First-principles data

At the HSE06 level, Cu2HgSiS2Se2 in Fmm2, No. 42 shows a theoretical band gap Eg of 1.38 eV.

At the HSE06 level, Föppl-structure LiO (-3% isotropic strain within the (10-10) plane) shows a theoretical band gap Eg of 4.81 eV. Experiment gives unstrained LiO (P63/mmc) an optical gap of 3.0 eV (powder, 295 K, UV/Vis diffuse reflectance).

According to HISS, C8H6Se2 in P21/c, No. 14 (pressurized to 6 GPa) has a theoretical band gap Eg of 2.92 eV.

According to r2SCAN, TiMo2TaTe8 in P-6m2, No. 187 has a theoretical band gap Eg of 0.00 eV.